Calculated properties

According to r²SCAN, Al₄Cu₄NiCo [#8] has an energy of formation of -0.18 eV per atom.

At the SCAN level, MoTa₂Te₆ [#12] (remark: doubtful: it includes the strain energy of another functional's geometry) shows an energy of formation of -0.30 eV per atom.

According to PET-OMat-S (machine-learned potential), CuGeF₄ [#15] has a volume of 13.8 Å³ per atom.

At the mBEEF level, Sn₂Fe₃ [#166] ((0001)-plane biaxial strain: +3%) shows a density of states within about 0.2 eV of the Fermi level of 0.425 states/eV per atom, a spin polarisation near the Fermi level of -4.71 % and a largest spin moment on one atom of 2.479 μB. Experimentally, unstrained Sn2Fe3 (R-3m) has an ordered moment of 2.1 μB (single crystal, for Fe, 5 K, saturation magnetization per Fe).

At the PBEsol level, RbMnBi [P4/nmm] (remark: not the ground state) shows a density of states within about 0.2 eV of the Fermi level of 0.692 states/eV per atom, a spin polarisation near the Fermi level of -36.26 %, a largest spin moment on one atom of 3.996 μB and an orbital moment of the most magnetic element of 0.085 μB. In the lab, RbMnBi (P4/nmm) shows an ordered moment of 4.24 μB (powder, for Mn, 4.2 K, neutron diffraction).

According to HSE06+D3, CS₂ [#136] ((001)-plane biaxial strain: +1.5%) has a lowest optical phonon at the zone centre (negative if imaginary) of 36.57 cm⁻¹.

At the HSE06 level, BiVCl6 [R-3] (-2% uniaxial strain along [0001]) shows a calculated band gap of 2.59 eV.

At the r²SCAN level, Y₃B [#166] shows a density of states within about 0.2 eV of the Fermi level of 1.754 states/eV per atom and a mean Fermi velocity of 1.730 10⁵ m/s.

According to r2SCAN+SOC, AgSr₅ [#123] (remark: doubtful: it includes the strain energy of another functional's geometry) has an energy of formation of -0.07 eV per atom.

According to PBEsol, PdIrHf [#63] has an energy of formation of -0.72 eV per atom.

According to HSEsol, Pb₂TiSrO₆ [#99] has a calculated band gap of 1.67 eV.

According to r2SCAN+D4, C7H8S [P21] (+2.4% biaxial strain in the (010) plane) has a volume of 10.5 Å³ per atom.